Computed values

Formula, Symmetry, Case, Functional, Remark, Result, experiment
Pt2Sn (100), I4/mmm, 3.9-Å-thick slab, DFT (r2SCAN), -, mean distance to the nearest neighbour 2.577 Å; distance between the film's outermost nuclei 2.133 Å; shortest distance between two atoms 2.577 Å, -
MnAu2Sn6 (110), Immm, 11.1-Å-thick slab, DFT (r2SCAN), -, density of states within about 0.2 eV of the Fermi level 0.439 states/eV per atom; spin polarisation near the Fermi level -9.44 %; largest spin moment on one atom 4.085 μB, -
Co2NiCu2, I4mm, -, DFT (r2SCAN), doubtful: it includes the strain energy of another functional's geometry, energy of formation 0.10 eV/atom, -
Cs2Li2HfSe4, C222, "neutral Li-on-Hf antisite, 36-atom cell, from the pure elements", hybrid DFT (HSE06), -, defect formation energy 5.80 eV, -
Cu2ZnGeSe3Te, Cm, -, vdW-DF3-opt2, -, density of states within about 0.4 eV of the Fermi level 0.156 states/eV per atom, -
LaY4In5, P4/mmm, "Sc substituting for Y (site 1 of 2), 1 in 16", DFT (r2SCAN), -, density of states within about 0.4 eV of the Fermi level 0.563 states/eV per atom, -
CoCu6, R-3m, -, DFT (PBEsol), -, energy of formation 0.04 eV/atom, -
Hf2NbC3, P-3m1, -, r2SCAN+SOC, doubtful: it includes the strain energy of another functional's geometry, energy of formation -1.01 eV/atom, -
Au4Cu3, I4/mmm, -, optPBE-vdW, doubtful: it includes the strain energy of another functional's geometry, energy of formation -0.02 eV/atom, -
VGaO2, R-3m, -, DFT (PBEsol), without LO-TO splitting, top optical phonon 607 cm-1, -
Co2Pt2Ni3 (11-20), R-3m, 5.2-Å-thick slab, DFT (r2SCAN), -, density of states within about 0.2 eV of the Fermi level 0.972 states/eV per atom; spin polarisation near the Fermi level -62.84 %; largest spin moment on one atom 2.167 μB, -
Ta5Nb3C4, Cm, "neutral Ta vacancy (site 2 of 5), 36-atom cell, from the pure elements", r2SCAN+D3(BJ)-ATM, -, defect formation energy 5.43 eV, -
Zr6MoRh, I4/mmm, -, DFT (PBEsol), -, lowest optical phonon at the zone centre (negative if imaginary) 108.3 cm⁻¹, -
Al, I4/mmm, "substitutional antimony (Sb(Al)), 1 of 36 replaced", DFT (r2SCAN), -, density of states within about 0.4 eV of the Fermi level 0.363 states/eV per atom, -
Mn2Co3Si (010), Cmmm, 11.9-Å-thick slab, HISS, -, density of states within about 0.2 eV of the Fermi level 0.269 states/eV per atom; spin polarisation near the Fermi level 13.95 %; largest spin moment on one atom 4.107 μB, -
CdZnSeTe, I2_12_12_1, "neutral vacant selenium site (Va(Se)) (site 1 of 2), simulation box of 32 atoms", hybrid DFT (HSE06), -, mean outward shift of the defect site's first shell of neighbours -0.091 Å; largest shift of a host atom 0.711 Å, -
Zn5CdS2SeTe3, Cm, -, DFT (PBEsol), -, mean electron mass 0.10 m_e, -
ζ′-Au5Sn, -, -, DFT (LDA), -, volume 17.4 Å³/atom, volume = 17.88 Å³/atom (diffraction)
Sc4O5, I4/m, "(001) surface, 6.5 Å film", DFT (r2SCAN), -, mean distance to the nearest neighbour 2.119 Å; distance between the film's outermost nuclei 4.745 Å; shortest distance between two atoms 2.100 Å, -
3C-SiC, -, "silicon-site gold (Au(Si)), 1 of 27 replaced", PBEsol+D3, doubtful, net spin moment of the cell 0.177 μB; largest spin moment on one atom 0.035 μB, -
ScPtAg, P4/nmm, "neutral vacant scandium site (Va(Sc)), 24-atom simulation cell, with respect to the elemental phases", DFT (PBEsol), -, defect formation energy 4.02 eV, -
ReO3-type CaZrF6, -, -, hybrid DFT (HSE06), -, computed band gap 9.32 eV, -
RbNaPtF6, P312, "neutral sodium self-interstitial (Na(i)), simulation box of 27 atoms", DFT (r2SCAN), -, net spin moment of the cell 1 μB; largest spin moment on one atom 0.222 μB, -
K2Ag2GeSe4 (010), Fddd, 10.2-Å-thick slab, hybrid DFT (HSE06), -, computed smallest direct gap 2.375 eV, -
Cd2ZnSe3, Imm2, -, hybrid DFT (HSE06), -, energy of formation -0.79 eV/atom, -
SrSbS2I (010), P2_1/m, 10.5-Å-thick slab, DFT (r2SCAN), -, electron affinity 3.34 eV, -
BaCu2S2, Pnma, "neutral S vacancy (site 1 of 2), 40-atom cell, from the pure elements", PET-OMAD-S (machine-learned potential), -, defect formation energy 3.46 eV, -
Pd7Te, Fm-3m, "neutral Pd vacancy (next to 12 Pd), 32-atom cell, Te-rich", SG4, -, defect formation energy 1.50 eV, -
Fe3As, P6_3/mmc, -, HSE03, -, density of states within about 0.2 eV of the Fermi level 0.333 states/eV per atom; spin polarisation near the Fermi level -30.48 %; largest spin moment on one atom 3.013 μB, -
FePtCu2 (110), P4mm, 5.7-Å-thick slab, DFT (LDA), -, work function 5.17 eV, -
LaPdGaAl, R3m, "gallium-site cadmium (Cd(Ga)), 1 of 8 replaced", r2SCAN+SOC, doubtful: it includes the strain energy of another functional's geometry, substitution energy 1.01 eV, -
zinc-blende AlAs, F-43m, -, DFT (r2SCAN), -, volume 22.9 Å³/atom, volume = 22.67 Å³/atom (diffraction)